{"formula": "AuAl", "sg": "P2_1/m, monoclinic", "xc": "DFT (LDA)", "volume [Å³/atom]": 16.6}
{"formula": "MnIr2Ge", "sg": "Fm-3m, cubic", "xc": "DFT (LDA)", "remark": "doubtful: it includes the strain energy of another functional's geometry", "formation energy [eV/atom]": -0.03}
{"formula": "Mg3YLu2Co2Au", "sg": "Amm2, orthorhombic", "xc": "DFT (r2SCAN)", "formation energy [eV/atom]": -0.22}
{"formula": "C6H3Cl2NO2", "sg": "P2_1/m, monoclinic", "xc": "SOGGA", "mean electron effective mass [m_e]": 2.50}
{"formula": "Cs2Cu2CrTe4", "sg": "C2/m, monoclinic", "xc": "hybrid DFT (HSE06)", "density of states within about 0.2 eV of the Fermi level [states/eV per atom]": 0.240, "spin polarisation near the Fermi level [%]": 11.24, "largest spin moment on one atom [μB]": 3.479}
{"formula": "BaCuSO", "sg": "Pmmm, orthorhombic", "case": "+1.5% uniaxial strain along [001], other dimensions held", "xc": "DFT-PBEsol", "density of states within about 0.2 eV of the Fermi level [states/eV per atom]": 0.428, "mean Fermi velocity [10⁵ m/s]": 4.238}
{"formula": "L12 Fe3Ga", "case": "-1.5% uniaxial strain along [111]", "xc": "r²SCAN+SOC", "density of states within about 0.2 eV of the Fermi level [states/eV per atom]": 0.374, "largest spin moment on one atom [μB]": 2.504, "largest orbital moment on one atom, in size [μB]": 0.045, "experiment": "unstrained Fe3Ga (Fm-3m): ordered moment 2.5 μB (for Fe)"}
{"formula": "BaCdS2O8", "sg": "R-3, rhombohedral", "xc": "MS-PBEl", "remark": "doubtful", "hole mass (harmonic mean over directions) [m_e]": 3.708}
{"formula": "Mg2ScAl", "sg": "I4/mmm, tetragonal", "case": "on the lattice of Mg2ScZn", "xc": "DFT (r2SCAN)", "mean distance to the nearest neighbour [Å]": 2.943, "mean distance from the Al site to its 8 nearest neighbours [Å]": 2.893}
{"formula": "BaAlSiF", "sg": "P4/nmm, tetragonal", "xc": "PET-MAD-S 1.6 (machine-learned potential)", "formation energy [eV/atom]": -1.83}
{"formula": "Cu3AsS4", "sg": "P-43m", "xc": "MACE-MPA-0 (machine-learned potential)", "formation energy [eV/atom]": -0.20, "experiment": "Cu3AsS4 (enargite, Pmn21): formation enthalpy -179 kJ/mol (298.15 K)"}
{"formula": "Ca2ZrO4", "sg": "I4/mmm, tetragonal", "xc": "LAK", "formation energy [eV/atom]": -3.37}
{"formula": "BaInVF6", "sg": "P3m1", "case": "spins up-up-down", "xc": "DFT (LDA)", "net magnetic moment [μB/atom]": 0.07}
{"formula": "Cd2Zn2Se3Te", "sg": "C2, monoclinic", "case": "+1% biaxial strain in the (001) plane", "xc": "hybrid DFT (HSE06)", "longest distance from Zn to its first shell of neighbours [Å]": 2.645, "strain normal to the (001) plane [%]": -1.029}
{"formula": "Ti3C2N", "sg": "Immm, orthorhombic", "case": "at 3 GPa", "xc": "DFT (r2SCAN)", "longest distance from C to its first shell of neighbours [Å]": 2.147, "change in volume [%]": -1.066}
{"formula": "Sr2CaAl7", "sg": "P-4m2, tetragonal", "xc": "DFT-PBEsol", "remark": "doubtful", "density of states within about 0.2 eV of the Fermi level [states/eV per atom]": 0.364}